{"compound": "GeSi10Sn", "space_group": "P3m1, no. 156", "method": "GGA-PBEsol", "lowest zone-center optical phonon frequency (negative if imaginary) [1/cm]": 47.78}
{"compound": "TiSSe", "space_group": "I212121", "system": "+2% uniaxial strain along [010]", "method": "PET-MAD-S 1.6+D3(BJ) (machine-learned potential)", "E_strained − E_unstrained [meV atom⁻¹]": 0.582, "longitudinal stress in uniaxial tension (+) or compression (−) [GPa]": 0.352}
{"compound": "MgO3Sn2", "space_group": "C2/m, no. 12", "system": "-3% biaxial strain parallel to (001), zero out-of-plane strain", "method": "HSE06+D3", "effective mass of electrons [mₑ]": 0.60}
{"compound": "AgAlPdZn", "space_group": "F-43m, no. 216", "method": "r²SCAN", "bulk elastic modulus [GPa]": 139}
{"compound": "AlNiO6Sc2", "space_group": "R3, no. 146", "method": "GGA-PBEsol", "V/N [Å³/atom]": 9.9}
{"compound": "Ba3La3LuO9", "space_group": "R3, no. 146", "method": "SCAN+rVV10", "effective mass of electrons [mₑ]": 0.54}
{"compound": "AuCu3La4Rh2", "space_group": "Cm, no. 8", "system": "+2% biaxial strain parallel to (001), zero out-of-plane strain", "method": "GGA-PBEsol", "electronic DOS in a window of about ±0.2 eV centered on the Fermi energy [states/eV per atom]": 0.636, "E_strained − E_unstrained [meV atom⁻¹]": 7.819, "mean in-plane stress (negative in compression) [GPa]": 2.890}
{"compound": "C6H10Cl4N4Pt", "space_group": "P-1, no. 2", "method": "r2SCAN+rVV10", "V/N [Å³/atom]": 12.1, "experiment": "volume 12.77 Å³/atom (293 K, diffraction)"}